DFT results

At the MACE-MPA-0 (machine-learned potential) level, BInN2 (P3m1, trigonal) shows a V/N of 10 Å3/atom.

At the r2SCAN level, ThCr2Si2-type Ir2Si2Y (at 3 GPa) shows a lowest zone-center optical phonon frequency (negative if imaginary) of 111.4 cm-1.

According to PET-OMat-S (machine-learned potential), Fe2PtNi5 (Pmmm) (-3% biaxial strain in the (001) plane) has a ΔE vs. the undeformed cell of 16.81 meV/atom and a mean biaxial stress (tension positive) of -7.632 GPa.

According to HSEsol, Cr2KNaSe4 (C2/m, monoclinic) (spins alternating (001) planes) has a calculated band-gap energy of 1.6 eV.

At the PBEsol level, N2SnZn (Pmn21, orthorhombic) shows a calculated band-gap energy of 0.0 eV.

At the GFN1-xTB (tight binding) level, wurtzite AsIn (at 0.5 GPa) shows a V/N of 28 Å3/atom. In experiments on AsIn (F-43m) at ambient pressure, the volume is 27.79 Å³/atom (diffraction).

According to GFN1-xTB (tight binding), CoNi2Si6 (P-3m1, trigonal) (+0.5% biaxial strain in the (0001) plane) has a V/N of 15 Å3/atom.

At the PW91 level, Cu6TeSe5 (P3m1) (+2% biaxial strain in the (0001) plane) (remark: doubtful: the k-mesh, or the interpolation on it, may be too coarse) shows a density of states within about 0.4 eV of the Fermi energy of 0.384 states/eV per atom.

At the GFN1-xTB (tight binding) level, Ga6AlAs6Sb (Cm) (+1.6% biaxial strain in the (001) plane) shows a V/N of 25 Å3/atom.

According to PBEsol, MgO4Zn3 (P3m1, trigonal) (+2% biaxial strain in the (0001) plane, other dimensions held) has a conduction-band effective mass of 0.18 m0.

At the PBE level, K2TaNbO6 (Fm-3m) shows a calculated smallest direct gap of 1.705 eV.

At the LDA level, CGeTi2 MAX phase (+2% uniaxial strain along [0001]) (remark: doubtful) shows a density of states within about 0.2 eV of the Fermi energy of 0.414 states/eV per atom.

At the PET-OMAD-S (machine-learned potential) level, SeTe2Zn3 (P3m1, trigonal) shows a V/N of 26 Å3/atom.

At the PBE level, AlNbO6Sr2 (P4/mmm, tetragonal) shows an elastic stiffness c33 of 258.4 GPa and an elastic stiffness c44 of 106.1 GPa.

According to PBE, BRe3 (Cmcm, orthorhombic) (-2.4% uniaxial strain along [100]) has a cell length a of 2.835 Å, a unit-cell parameter b of 9.467 Å, a c-axis length of 7.407 Å, a density ρ of 19.03 g/cm³, a mean nearest-neighbour distance of 2.226 Å and a distance from rhenium to the closest atom in its first coordination shell of 2.213 Å. Experiment gives BRe3 (Cmcm) a = 2.89, b = 9.313, c = 7.258 Å (diffraction, on the paper's own axes). Experiment gives unstrained BRe3 (Cmcm) a density of 19.355 g/cm³ (X-ray).

According to PBEsol, HfZrO4 (P-4m2) has a static k value of 55. Experiment gives Hf0.5Zr0.5O2 (alloy) a static permittivity of 61 (10 nm film, 1 kHz, zero bias, oxygen-deficient (0.1 s ozone dose), mixed orthorhombic/tetragonal, small-signal capacitance).

According to revPBE, NbSF2 (P4/mmm) has a bulk modulus of 100 GPa.

According to PBEsol, AlAs3Ga2 (P3m1, trigonal) (+0.8% biaxial strain in the (0001) plane) has a cell length a of 4.055 Å, a c-axis length of 9.809 Å, a density ρ of 4.650 g/cm³, a mean nearest-neighbour distance of 2.465 Å, a distance from gallium to the closest atom in its first coordination shell of 2.462 Å and a longest Ga–X distance (X = first-shell neighbor) of 2.479 Å.

According to PET-MAD-S 1.6 (machine-learned potential), In2Zn (I4/mcm, tetragonal) (+1.6% uniaxial strain along [001]) has a ΔE vs. the undeformed cell of 0.370 meV/atom and a stress along the uniaxial loading direction (positive for tension) of 0.329 GPa.

At the LDA level, WZ InP shows a V/N of 25 Å3/atom. When InP (F-43m) is measured, the volume is 25.41 Å³/atom (diffraction).

According to PBE, L10 AuCu (P4/mmm, tetragonal) (at 1.5 GPa) has a product of resistivity and electron mean free path along the c direction of 9.074 10⁻¹⁶ Ω m².

According to PBE+U, In3MnFe2O9 (Cmcm) has a net spin moment of 0.0 Bohr magnetons per atom.

According to PBEsol, AlO3Sc (R3m, rhombohedral) (+1% uniaxial strain along [11-20]) has a cell length a of 3.206 Å, a c-axis length of 17.41 Å, a density ρ of 3.831 g/cm³, a mean nearest-neighbour distance of 1.910 Å, a distance from aluminum to the closest atom in its first coordination shell of 1.856 Å and a longest Al–X distance (X = first-shell neighbor) of 1.899 Å. Experiment gives unstrained AlO3Sc (perovskite, Pnma) a density of 4.28 g/cm³.

According to SCAN, Ir2Pd (I4/mmm, tetragonal) (-3% uniaxial strain along [001], other dimensions held) has a density of states within about 0.2 eV of the Fermi energy of 1.099 states/eV per atom.

According to MACE-MPA-0 (machine-learned potential), NaLiFe2Sb2 (P4mm) (remark: without LO-TO splitting) has a highest phonon wavenumber at q = 0 (without LO–TO splitting) of 370 cm-1.

According to MACE-MPA-0 (machine-learned potential), K3RbSeTe4 (Ima2) has a V/N of 45 Å3/atom.

At the PET-MAD-S 1.6 (machine-learned potential) level, Al2InN3 (Cm, monoclinic) shows a ΔHf of -1.1 eV/atom.

At the PBEsol level, GaO4ScZn (R3m, rhombohedral) (on the lattice of ScZnAlO4) shows a mean nearest-neighbour distance of 1.933 Å and a ⟨dNN⟩ (Ga site, 5-fold coordination) of 1.891 Å.

At the PET-OMAD-S (machine-learned potential) level, AlNi2W (Fm-3m, cubic) (at 12 GPa) shows a V/N of 12 Å3/atom.

According to LDA, O6Pb2TiZr (P4mm, tetragonal) (+1% biaxial strain in the (001) plane, other dimensions held) (remark: doubtful) has a conduction-band effective mass of 0.81 m0.

At the PBE level, AlMgRuZr (F-43m, cubic) shows a density of states within about 0.2 eV of the Fermi energy of 0.738 states/eV per atom and a Fermi velocity averaged over the Fermi surface of 3.404 10⁵ m/s.

At the PBE level, double perovskite La2MgO6Ti (at 3 GPa) shows a conduction-band effective mass of 2.17 m0.